At the band alignment in G0W0 (on r2SCAN's bands) level, the (10-110) surface of Mg5Se4S (R-3m) shows an ionization energy (G0W0) of 6.28 eV and an EA (G0W0, most stable surface) of 2.66 eV.

According to r2SCAN+rVV10, CuPS (Pnma) has a bulk elastic modulus of 93 GPa.

According to r2SCAN+rVV10, Ga2Y4N (I4/mmm) has a net spin moment of 0.00 μ_B/atom.

According to DFT (r2SCAN), Cd2MgSe3 (Cmc21) has an ε_∞ (r2SCAN) of 5.47.

According to hybrid DFT (HSE06), Sn8Te7S (R3m) has a calculated energy gap of 0.00 eV.

At the DFT (r2SCAN) level, In5Rh2Ba (Immm) shows a calculated energy gap of 0.00 eV.

According to r2SCAN+DMFT at 600 K, paramagnetic, IrNiO4 (Cmmm) (double counting: following, kelvin: 600) has a DMFT gap in the paramagnetic phase of 0.0 eV.

At the hybrid DFT (HSE06) level, beta-Ga2O3 (C2/m) shows an electron Fermi-surface complexity factor calculated with the HSE06 hybrid functional of 1, a m_e* (HSE06, lightest direction) of 0.27 mₑ, a HSE06 electron effective mass along the heaviest direction of 0.28 mₑ, an assured n-type complexity factor calculated with the HSE06 hybrid functional of 1, an assured conduction-band density of states effective mass at the HSE06 level of 0.27 mₑ and a smallest HSE06 direct gap between the first and second conduction bands near the band edge (up to 5 eV) of 3.40 eV.

At the DFT (r2SCAN) level, Al3Pa4 (P6/mmm) shows a density ρ of 10.88 g/cm3, an E_hull (compound itself excluded from the hull) of 38 meV per atom, a cohesive energy per atom of 5.39 eV atom⁻¹ and an electronic density of states at the Fermi level N(E_F) of 1.29 per eV per atom.

According to DFT (r2SCAN), InAg7K24F48 (P-1) has a density ρ of 3.41 g/cm3, an E_hull (compound itself excluded from the hull) of -3 meV per atom and a cohesive energy per atom of 3.50 eV atom⁻¹.

According to DFT (r2SCAN), the (20-1) surface of IrB2 (C2/m) has a WF of 4.52 eV.

At the DFT (r2SCAN) level, rock-salt CrN (Fm-3m) shows a cell volume per atom of 8.9 Å3/atom. As measured, it has a volume of 8.92 Å³/atom (diffraction).